Calculated properties

Q: What does rev-vdW-DF2 give for monoclinic IBrCl [#14]?
A: The calculated min. direct gap is 1.04 eV.

Task: estimate the r2SCAN result for trigonal AlYSiS [#156].
Answer: calculated min. direct gap 1.28 eV

Q: What does HSE06 give for sulvanite-type Cu3NbS4 [P-43m]?
A: The calculated min. direct gap is 3.16 eV, the mass per unit volume is 3.97 g cm⁻³ and the ΔE vs. competing phases is -96 meV/atom.

Task: estimate the HSE06 result for tetragonal Rb2TeI2Br4 [#87].
Answer: calculated min. direct gap 2.64 eV

Q: What does HSE06 give for monoclinic FeCaLiAs2 [#14]?
A: The calculated min. direct gap is 1.23 eV and the mass per unit volume is 4.02 g cm⁻³.

Task: estimate the r2SCAN result for monoclinic PaTlO4 [#15].
Answer: calculated min. direct gap 2.16 eV

Task: estimate the HSE06 result for layered perovskite MgK2F4.
Answer: calculated min. direct gap 8.99 eV

Task: estimate the r2SCAN+D4 result for orthorhombic NOCl [#62].
Answer: calculated min. direct gap 2.36 eV

Task: estimate the HSE06 result for rhombohedral TaBiBa2O6.
Answer: calculated min. direct gap 3.64 eV, mass per unit volume 8.05 g cm⁻³ and ΔE vs. competing phases 25 meV/atom
Experimentally, TaBiBa2O6 (R-3) has a band gap of 3.2 eV (film, 40 nm, optical absorption).

Q: What does HSE06 give for Na2MgSiS4 [Pc]?
A: The calculated min. direct gap is 4.73 eV.

Task: estimate the r2SCAN+rVV10 result for cubic ZrOSe [#198].
Answer: calculated min. direct gap 2.95 eV

Q: What does r2SCAN give for monoclinic AlLiSi2O6 [#4]?
A: The calculated min. direct gap is 5.74 eV.

Q: What does HSE06 give for KBP2O7 [P-1]?
A: The calculated min. direct gap is 8.02 eV.

Q: What does HSE06 give for orthorhombic HfOCl2 [#71]?
A: The calculated min. direct gap is 3.95 eV.

Task: estimate the HSE06 result for rhombohedral GaBH4 [#160].
Answer: calculated min. direct gap 3.74 eV

Q: What does HSE06 give for cubic RuBa2H6 [#225]?
A: The calculated min. direct gap is 3.43 eV.

Q: What does HSE06 give for TlBa2TaO6 [I4/m]?
A: The calculated min. direct gap is 3.99 eV.

Task: estimate the HSE06 result for stannite SnHgCu2Se4 [#121].
Answer: calculated min. direct gap 0.35 eV, mass per unit volume 6.35 g cm⁻³ and ΔE vs. competing phases -17 meV/atom
In the lab, SnHgCu2Se4 (I-42m) shows a band gap of 0.17 eV (tetragonal) and a density of 6.45 g/cm³ (tetragonal, experimental density).

Task: estimate the HSE06 result for rhombohedral WHfNa2O6 [#148].
Answer: calculated min. direct gap 3.92 eV, mass per unit volume 6.98 g cm⁻³ and ΔE vs. competing phases 45 meV/atom

Q: What does rev-vdW-DF2 give for tetragonal CdBiO2I [#99]?
A: The calculated min. direct gap is 2.06 eV.
Measurements on CdBiO2I (alloy, I4/mmm) find a band gap of 2.52 eV (nanostructure, optical absorption edge).

Q: What does HSE06 give for RbTaO3 [R3m]?
A: The calculated min. direct gap is 4.66 eV and the mass per unit volume is 7.88 g cm⁻³.

Task: estimate the r2SCAN+rVV10 result for demicheleite-(Cl) (BiSCl).
Answer: calculated min. direct gap 2.22 eV
Experiment gives it a band gap of 1.9 eV (powder).

Q: What does HSE06 give for orthorhombic Y2Se2S [#71]?
A: The calculated min. direct gap is 2.33 eV.

Task: estimate the HSE06 result for tetragonal GeSi9 [#119].
Answer: calculated min. direct gap 1.06 eV, mass per unit volume 2.65 g cm⁻³ and ΔE vs. competing phases 6 meV/atom